Crystal, Symmetry, System, Functional, Remark, Result, measured
beta-beryllia, -, (001)-plane biaxial strain: +2%, HSE06@PBE, -, calculated smallest direct gap 8.801 eV, "unstrained BeO (P63mc): band gap 10.59 eV (ground-state structure, not zinc-blende; at Γ)"
Zn2SeTe, "R3m, rhombohedral", -, PBEsol, -, lowest optical phonon at the zone centre (negative if imaginary) 45.29 cm⁻¹, -
SnInCo3S2, "R-3m, rhombohedral", shear strain of +2.25% between the [11-20] and [0001] directions, GW (G₀W₀@PBE), "doubtful: the step to a band edge, which was taken from another method's bands, may not hold here", calculated band gap 0.51 eV, -
Bi2Al4AsSb, "P-42m, tetragonal", -, GW (G₀W₀@PBEsol), -, calculated smallest direct gap 0.851 eV, -
L12-ordered Fe3Pt, -, -, CHGNet 0.3.0 (machine-learned potential), -, volume 13.0 Å³/atom, volume 12.97 Å³/atom (diffraction)
Mo4WTa3N4, "P4mm, tetragonal", (001)-plane biaxial strain: -1.5%, PBE, -, density of states within about 0.4 eV of the Fermi level 0.303 states/eV per atom, -
CsSrCl3, P1, -, PET-OMat-S (machine-learned potential), doubtful, volume 37.6 Å³/atom, -
NbZr2Hf2C3N2, "Imm2, orthorhombic", (100)-plane biaxial strain: -4.5%, PBEsol, -, volume 11.1 Å³/atom, -